compound; space group; system; functional; result; experiment
rhodochrosite (MnCO3); R-3c; -; PBE; spin moment of Mn 4.20 μB; ordered moment 5 μB (calcite, for Mn)
Li2In2GeSe6; Cc; on the r2SCAN+rVV10 structure; QSGW; calculated band gap 3.2 eV; band gap 2.3 eV
Si2ON2; Cmc2_1; -; PBEsol, Reuss's bound at 300 K, on the crystal relaxed again in that; bulk modulus 130 GPa; -
half-Heusler HfNiSn; F-43m; -; vdW-DF2; lattice constant a 6.262 Å; a = 6.091 Å (powder XRD)